Benchmark for La3Ni2O7-2222 (Cmcm)

### Volume
| source | value | notes |
|---|---|---|
| r²SCAN+U | 12.67 Å³/atom | calculated |
| r²SCAN | 12.56 Å³/atom | calculated |
| HSE | 12.58 Å³/atom | calculated |
| PBE+U | 12.95 Å³/atom | calculated |
| expt. | 12.56 Å³/atom | diffraction |

### Bulk modulus
| source | value | notes |
|---|---|---|
| r²SCAN+U | 156 GPa | calculated |
| r²SCAN | 155 GPa | calculated |
| expt. | 143.6 GPa | bilayer Ruddlesden-Popper (2222), single crystal, high-pressure single-crystal XRD |

### Plasma energy
| source | value | notes |
|---|---|---|
| r²SCAN+U | 1.87 eV | calculated |
| expt. | 0.478 eV | in the basal plane, 150 K, ab-plane reflectivity |